Simulation summary

K2U3N6 [C2/m]; HSE06 hybrid DFT; theoretical least direct gap: 2.68 eV
K2 Mg1 Np3 O12 [C2/m]; HSE06 hybrid DFT; theoretical least direct gap: 2.88 eV
Cl6 Cs1 U1 [R-3m]; HSE06 hybrid DFT; theoretical least direct gap: 3.70 eV
C10H9N3O4 [P-1]; HSE06 hybrid DFT; theoretical least direct gap: 3.14 eV; theoretical band gap with spin-orbit coupling: 3.13 eV
Cl3 Ge1 Rb1 [P21/m]; r2SCAN+rVV10; theoretical least direct gap: 4.00 eV; vs measured: optical gap = 3.9 eV (powder, UV-visible absorption edge)
10H-ZnS; HSE06 hybrid DFT; theoretical least direct gap: 3.39 eV; theoretical band gap with spin-orbit coupling: 3.37 eV; vs measured: ZnS (sphalerite, F-43m): band gap = 3.6 eV (at Γ), band gap = 3.7 eV (0 K)
Br4 Mg1 Pb1 [P2/m]; HSE06 hybrid DFT; theoretical least direct gap: 4.39 eV; theoretical band gap with spin-orbit coupling: 3.27 eV; theoretical least direct gap with spin-orbit coupling: 3.68 eV
O1 Rb4 Se1 [Fddd]; HSE06 hybrid DFT; theoretical least direct gap: 2.40 eV; theoretical band gap with spin-orbit coupling: 2.40 eV
O3 Sr1 Te1 [Pnma]; HSE06 hybrid DFT; theoretical least direct gap: 4.77 eV; theoretical band gap with spin-orbit coupling: 4.71 eV; theoretical least direct gap with spin-orbit coupling: 4.76 eV
Mn1 P1 Se3 [R-3]; HSE06 hybrid DFT; theoretical least direct gap: 2.44 eV; vs measured: optical gap = 2.5 eV
Cs1 Mn1 O8 Ru2 [P-1]; HSE06 hybrid DFT; theoretical least direct gap: 1.90 eV
CuPt-ordered Ga0.5Al0.5As; HSE06 hybrid DFT; theoretical least direct gap: 1.72 eV; theoretical band gap with spin-orbit coupling: 1.60 eV; theoretical least direct gap with spin-orbit coupling: 1.60 eV